Computed values

Nb6NiRu5 (space group C2/m) | DFT (r2SCAN) | mean atomic volume 15.5 Å3/atom
Ca-Y-Au-In compound CaY<sub>2</sub>Au<sub>3</sub>In<sub>3</sub> (space group Amm2) | DFT (r2SCAN) | mean atomic volume 23.0 Å3/atom
Pb<sub>2</sub>I<sub>3</sub>Cl (space group P-3m1) | r2SCAN+rVV10 | mean atomic volume 40.5 Å3/atom
Mg6PdBi3 (space group P21/m) | r2SCAN+rVV10 | mean atomic volume 25.7 Å3/atom
Mo-Fe-Pt compound MoFe<sub>3</sub>Pt<sub>4</sub> (space group Pmma) | DFT (r2SCAN) | mean atomic volume 14.3 Å3/atom
Ho3Al2 (space group P42/mnm) | DFT (r2SCAN) | mean atomic volume 25.2 Å3/atom
AgZnCo2F8 (space group Cmmm) | r2SCAN+U | mean atomic volume 12.3 Å3/atom
Ca-Ni-Sn compound Ca<sub>2</sub>Ni<sub>2</sub>Sn (space group C2/c) | DFT (r2SCAN) | mean atomic volume 20.7 Å3/atom
LiFeInF<sub>6</sub> (lithium iron indium fluoride) (space group P4<sub>2</sub>nm) | r2SCAN+U | mean atomic volume 12.2 Å3/atom
KH<sub>3</sub>P<sub>2</sub>O<sub>6</sub> (space group P2<sub>1</sub>/c) | DFT (r2SCAN) | mean atomic volume 12.7 Å3/atom; vs experiment: volume 12.59 Å³/atom (100 K, diffraction)
Mg-Pt-Ag compound Mg<sub>5</sub>Pt<sub>4</sub>Ag (space group P4/mmm) | DFT (r2SCAN) | mean atomic volume 16.0 Å3/atom
CsBeCrSe<sub>3</sub> (cesium beryllium chromium selenide) (space group Cmcm) | r2SCAN+rVV10 | mean atomic volume 24.4 Å3/atom
Sr-Ag-Au compound SrAg<sub>4</sub>Au<sub>2</sub> (space group Cmmm) | DFT (r2SCAN) | mean atomic volume 21.1 Å3/atom
La3PrZr4O14 (space group R-3m) | DFT (r2SCAN) | mean atomic volume 14.3 Å3/atom
Ti-Cr-Rh compound Ti<sub>2</sub>CrRh<sub>5</sub> (space group Pbam) | DFT (r2SCAN) | mean atomic volume 14.0 Å3/atom
C₁₂HNF₁₀ (space group No. 5) | r2SCAN+rVV10 | mean atomic volume 10.8 Å3/atom; vs experiment: volume 11.48 Å³/atom (130 K, diffraction)